Experiment gives unstrained LiAlH4 (P21/c) a volume of 11.47 Å³/atom (diffraction). β-lithium aluminum hydride (uniaxially strained by -1% along [001]) was studied in LAK, where its volume equals 9.3 Å³/atom.
IrPt3Si4 [Pm] was studied in PBE, where its density equals 12.27 g/cm³, its mean distance to the nearest neighbour equals 2.424 Å, its lattice constant a equals 5.550 Å, its lattice constant b equals 3.606 Å, its lattice constant c equals 6.019 Å and its β of the conventional cell equals 90.37 °.
HfReS2Te2 [Imm2] (biaxially strained by +1% in the (001) plane) was studied in PBE, where its volume equals 25.3 Å³/atom.
Within PBEsol, ordered In0.5Ga0.5N [P-4m2] (uniaxially strained by +1% along [110]) is found to have an energy relative to the unstrained cell of 0.498 meV/atom and a uniaxial stress, positive in tension of 1.201 GPa.